Computed values

Calculations on trigonal niobium vanadium carbide NbV5C3 (P31m, No. 157) with GGA-PBEsol (remark: without LO-TO splitting) yield a highest zone-center phonon of 749 cm⁻¹.

With MACE-MPA-0 (machine-learned potential), we obtain for tetragonal cerium iron ruthenium silicide Ce2FeRuSi2 (P-4m2, No. 115) (remark: without LO-TO splitting) a highest zone-center phonon of 352 cm⁻¹.

With EAM (force field), we obtain for orthorhombic Co3Pt2PdNi6 intermetallic (Pmm2, No. 25) (remark: without LO-TO splitting) a highest zone-center phonon of 293 cm⁻¹.

Calculations on rhombohedral HgZn3S3Te (R3m, No. 160) with PET-MAD-S 1.6 (machine-learned potential) (remark: without LO-TO splitting) yield a highest zone-center phonon of 321 cm⁻¹.

Calculations on BaLaTe2F (P4/nmm) with PET-MAD-S 1.6+D3(BJ) (machine-learned potential) (remark: without LO-TO splitting) yield a highest zone-center phonon of 269 cm⁻¹.

With GGA-PBEsol, we obtain for monoclinic PtAu3Pd3Al intermetallic (C2/c, No. 15) (remark: without LO-TO splitting) a highest zone-center phonon of 240 cm⁻¹.

Calculations on rhombohedral Sr2PdAl intermetallic (R3m, No. 160) with PET-OMat-S (machine-learned potential) (remark: without LO-TO splitting) yield a highest zone-center phonon of 269 cm⁻¹.

Calculations on trigonal NaAgBaMnV2O8 (P3m1, No. 156) with PET-OMat-S (machine-learned potential) (remark: without LO-TO splitting) yield a highest zone-center phonon of 861 cm⁻¹.

As measured, CO2 (alpha-CO2 (cubic), Pa-3) has a highest zone-centre phonon of 2344 cm⁻¹ (film, 65 K, infrared transmission spectroscopy). Calculations on dry ice (carbon dioxide) with LDA (remark: without LO-TO splitting) yield a highest zone-center phonon of 2417 cm⁻¹.

Calculations on hexagonal plutonium iridium boride PuIr3B2 (P6/mmm, No. 191) ((0001) in-plane biaxial strain of +0.8%) with MACE-MPA-0 (machine-learned potential) (remark: without LO-TO splitting) yield a highest zone-center phonon of 642 cm⁻¹.

With SevenNet-l3i5 (machine-learned potential), we obtain for tetragonal Fe2RhCo2NiGa2 (P-4m2, No. 115) (remark: without LO-TO splitting) a highest zone-center phonon of 266 cm⁻¹.

With PET-MAD-S 1.6 (machine-learned potential), we obtain for orthorhombic In2AlBAs4 (Amm2, No. 38) (remark: without LO-TO splitting) a highest zone-center phonon of 517 cm⁻¹.